Simulation summary

Si2CGe in Pmn2_1, (100) surface, 10.1 Å thin film; DFT (PBE); EA 4.55 eV
ditantalum silicide (Ta2Si) in I4/mcm, neutral Si_Ta defect, supercell size: 24 atoms; DFT (PBE); average outward displacement of the defect's nearest neighbors -0.012 Å; maximum host-atom displacement Δr_max 0.110 Å
hafnium silicate (HfSiO4) in Cmmm; revTPSS (remark: doubtful: it includes the strain energy of another functional's geometry); ΔHf -2.96 eV per atom [experiment: HfSiO4 (I41/amd): formation enthalpy -2050 kJ/mol, or -3.542 eV/atom (powder, 298 K, drop solution calorimetry)]
Pt10TlInAsP in Pmm2; PET-OMat-S (machine-learned potential); bulk modulus K 184 GPa
ordered WVS3.5Te0.5 in P3m1, P_S defect (site 7 of 7), doped with 14.3% phosphorus; DFT (PBE); near-Fermi-level density of states (DOS, window half-width ≈ 0.4 eV) 0.555 states/eV per atom; spin polarization around the Fermi energy -16.58 %; total magnetization of the cell 1.433 μ_B; largest atomic spin magnetic moment 0.680 μ_B
NiSn4 in Ccce; DFT (PBEsol); near-Fermi-level density of states (DOS, window half-width ≈ 0.4 eV) 0.411 states/eV per atom
Co3NiSi8 in Pm-3m, neutral V_Co defect, 24-atom supercell, referenced to the pure elements; DFT-LDA; formation energy E_f 3.12 eV
Al3P2As in Imm2, (010) surface, 17.6 Å thin film; HSE06@PBE; computed lowest direct band-gap energy E_dir 2.280 eV
ordered EuSe0.5S0.5 in P4/mmm; DFT (PBE); largest atomic spin magnetic moment 7.044 μ_B
zinc-blende copper(I) chloride in F-43m, (110) surface, 9.6 Å thin film; DFT (PBE) (remark: doubtful: the cells may differ in a second way, such as a distortion that only some of them made, so their differences needn't come from the stated change); computed Eg 1.12 eV [experiment: bulk CuCl (F-43m): band gap 3.4 eV]
LiSc in P4/mmm; DFT-LDA (remark: doubtful: the cell and its end members may not have kept one structure); ΔE_mix vs. Fm-3m Sc and Fm-3m Li 234.6 meV per atom
AlIn2Ga3N6 in C2/m; DFT (PBE); atomic volume 10.7 A^3/atom
PtNi2 in I4/mmm, (100) surface, 6.6 Å thin film; DFT-LDA (remark: doubtful: the cell's symmetry or starting geometry may have kept it from a lower structure); work function 5.15 eV
ordered AlAs0.5P0.5 in P-4m2; PW91; enthalpy of mixing ΔH_mix from the F-43m end members AlP and AlAs 7.528 meV per atom
chalcopyrite lithium gallium selenide, (110) surface, 10.4 Å thin film; DFT (PBEsol); EA 3.73 eV
orthorhombic ruthenium diboride, neutral B_i defect, supercell size: 24 atoms; r2SCAN meta-GGA; maximum host-atom displacement Δr_max 0.138 Å
SrMgSe2 in P4/mmm, (110) surface, 11.8 Å thin film; DFT (PBEsol); VBM depth below vacuum 4.52 eV
GaAl4As5 in Imm2, neutral Al vacancy (site 1 of 2), 30-atom cell, from the pure elements; DFT (PBE); formation energy E_f 3.89 eV
Ti3AlC in Pm-3m, Si substituting for Al, 1 in 8; DFT (PBEsol); near-Fermi-level density of states (DOS, window half-width ≈ 0.4 eV) 0.664 states/eV per atom
W2AlSi3 in P4mm; PET-OMAD-S (machine-learned potential); atomic volume 13.8 A^3/atom
Bi3Se4 in R-3m, Pb_Bi defect (site 1 of 2), substitution level 1/12; PBE+D3 (remark: doubtful: it includes the strain energy of another functional's geometry); ΔE_sub -0.96 eV
mercury telluride (HgTe) in P3_221, (10-10) surface, 9.6 Å thin film; r2SCAN meta-GGA; VBM depth below vacuum 5.00 eV [experiment: HgTe (F-43m): ionisation energy 5.5 eV (photoelectric threshold)]
CdTiCl6, 2D slab; DFT (PBEsol); ΔHf -1.42 eV per atom
ordered Ga0.6Al0.4As0.6Sb0.4 in I-4m2, (100) surface, 8.4 Å thin film; DFT-LDA (remark: doubtful: it includes the strain energy of another functional's geometry); γ_surf 0.74 J/m^2